We ran DFT-PBEsol on SnP3 (tin triphosphide) (R-3m, No. 166) and found that its calculated bandgap energy is 0.00 eV.
In the lab, Si (Fd-3m) shows a smallest direct gap of 3.37 eV (298 K). When diamond cubic silicon is calculated with revTPSS, the calculated minimum direct energy gap is 2.672 eV.
We ran DFT-PBEsol on InGa5N6 (Cm, No. 8) (-1% biaxial strain in the (001) plane) and found that its cell volume per atom is 11.9 Å^3/atom.
When face-centered cubic tantalum is calculated with vdW-DF-cx (remark: doubtful: the cell is unstable against strain in DFT), the elastic constant C11 is 119.5 GPa, the elastic constant C12 is 261.4 GPa and the elastic constant C44 is 52.23 GPa.
When Ge5Si9 (C2) is calculated with Tersoff (force field), the cell volume per atom is 20.9 Å^3/atom.
In experiments on Ni (Fm-3m), the C12 is 155 GPa (single crystal, mean of published measurements), the C44 is 124.2 GPa (single crystal, 300 K), the ordered moment is 0.6 μB (for Ni, reduced to saturation at 0 K), the Poisson's ratio is 0.3 (annealed), the longitudinal speed of sound is 5.63 km/s (polycrystal, 293 K) and the transverse speed of sound is 3078 m/s (polycrystal, hard). We ran DFT-PBE on gamma-nickel and found that its elastic constant C12 is 157.8 GPa, its elastic constant C44 is 131.9 GPa, its maximum spin magnetic moment on a single atom is 0.702 μB, its ν (Hill average) is 0.290, its polycrystalline longitudinal elastic wave velocity v_l is 6.056 km s⁻¹ and its v_t (polycrystal) is 3.293 km s⁻¹.
As measured, unstrained NiO (Fm-3m) has an ordered moment of 1.81 μB (single crystal, for Ni, form factor extrapolated to Q = 0, neutron diffraction). We ran DFT-PBEsol on rock salt nickel oxide (+2% biaxial strain in the (001) plane) (remark: not the ground state) and found that its DOS within ~0.2 eV of E_F is 0.860 states/eV per atom, its mean Fermi velocity ⟨v_F⟩ is 3.507 10⁵ m/s, its spin polarisation near the Fermi level is -18.58 %, its maximum spin magnetic moment on a single atom is 1.020 μB, its ΔE vs. the undeformed cell is 4.897 meV/atom and its mean in-plane normal stress in the tension-positive convention is 4.501 GPa.
We ran DFT-PBE on Cd3Tl (R-3m, No. 166) (remark: doubtful) and found that its average nearest-neighbour interatomic distance is 3.171 angstrom, its lattice parameter a is 3.345 angstrom and its unit cell dimension c is 31.04 angstrom.
When Li2TaSbO6 (R-3) is calculated with DFT-PBE, the elastic constant C33 is 274.4 GPa and the elastic constant C44 is 119.3 GPa.
When AgGaOS (P3m1, No. 156) (at 5 GPa) is calculated with DFT-PBEsol, the change in cell volume is -5.253 %.
We ran DFT-r2SCAN on TiCrSb2 (P-3m1, No. 164) (remark: doubtful) and found that its net magnetic moment μ is 0.47 μ_B/atom.
When Li2Ni3NbO8 (P63mc, No. 186) (-3% biaxial strain in the (0001) plane) is calculated with DFT-PBE, the lattice parameter a is 5.646 angstrom, the unit cell dimension c is 9.805 angstrom, the D_calc is 5.042 g/cm^3, the average nearest-neighbour interatomic distance is 1.869 angstrom, the minimum first-shell coordination distance d_min of Ni is 1.859 angstrom and the d_max from Ni to its first coordination shell is 2.035 angstrom.